DFT results

Calculations on VW5Mo6 in No. 71 with PBEsol (remark: doubtful: it relaxed to a cell whose proportions differ from the given one's by over 8%) yield a near-Fermi-level density of states (DOS, window half-width ≈ 0.4 eV) of 0.504 states/eV per atom.
Calculations on the (10-11) face of Ca4Ga2Al in No. 166 (13.1 Å slab) with PBEsol+D3(BJ) yield an E_vac − E_F of 2.97 eV.
Calculations on MgPb3Te2SSe in No. 1 with HSE06 (remark: doubtful: it includes the strain energy of another functional's geometry) yield a ΔE_mix vs. Cm MgPb3S3Se and Cm MgPb3Te3Se of 29.03 meV/atom.
Experimentally, bulk Cu2GeS3 (Cc) has a band gap of 1.59 eV (exciton photoluminescence). With r2SCAN, we obtain for the (010) face of Cu2GeS3 in No. 43 (11.2 Å slab) a theoretical min. direct gap of 0.752 eV.
With r2SCAN, we obtain for the (101) face of TaPt in No. 123 (18.4 Å slab) a near-Fermi-level density of states (DOS, window half-width ≈ 0.2 eV) of 0.656 states/eV per atom.
With HSE06, we obtain for Sc substituting for Ti in Mg2TiO4 in P4122 (1 in 4) a theoretical max. energy gap near E_F of 4.426 eV, a theoretical E_LUMO − E_HOMO of 0.174 eV, a cell spin magnetic moment of 1 μ_B and a largest single-site spin moment (m_max) of 0.309 μ_B.
With PBEsol, we obtain for a neutral Y vacancy in NaYTl2Cl6 in R-3 (40-atom cell) a cell spin magnetic moment of 1 μ_B and a largest single-site spin moment (m_max) of 0.251 μ_B.
Calculations on indium replacing palladium in LaPt4Pd in No. 187 (substituted fraction x = 1/6) with HSE12s yield a near-Fermi-level density of states (DOS, window half-width ≈ 0.4 eV) of 0.518 states/eV per atom.
Calculations on Y3NbRu4 in P4/mmm with r2SCAN yield a unit cell dimension a of 3.303 angstrom, a cell parameter along the c axis of 13.58 angstrom, a volumetric mass density of 8.566 g/cc, a mean distance to the closest neighbouring atom of 2.832 angstrom and a shortest interatomic distance of 2.751 angstrom.
Calculations on a thin film exposing the (110) face of Ti4AgZn (film thickness ~8 Å) with PBEsol yield a unit cell dimension a of 4.161 angstrom, a b-axis lattice constant of 11.19 angstrom, a mean distance to the closest neighbouring atom of 2.717 angstrom and a vertical height h between the lowest and highest atoms of 6.357 angstrom.
With N12, we obtain for a free-standing 2D crystal of ordered In0.375Ga0.625Se0.5S0.5 in No. 6 (2-layer-thick film) (remark: doubtful) a conduction band minimum below the vacuum level of 3.91 eV.
With HSE06, we obtain for the (100) face of HfTa2Ge2 in No. 127 (13.9 Å slab) (remark: doubtful: it includes the strain energy of another functional's geometry) a specific surface energy of 2.45 J/m2.